How well do first-principles methods describe Pb3O2(OH)Cl (Pmc21)?

Volume: calculated: r²SCAN+rVV10 18.75 Å³/atom | expt.: 19.10 Å³/atom (diffraction)